Calculated properties

* AuSc2 [I4/mmm]: PBEsol mean atomic volume 21 Å³/atom
* SbNS2Cl6 [Immm]: r²SCAN+D3(BJ) mean atomic volume 25 Å³/atom [experimental value: volume = 26.22 Å³/atom (diffraction)]
* Al4InP2As3 [I-4m2]: vdW-DF3-opt2 mean atomic volume 23 Å³/atom
* Ru8Si [I4/mmm]: r2SCAN mean atomic volume 13 Å³/atom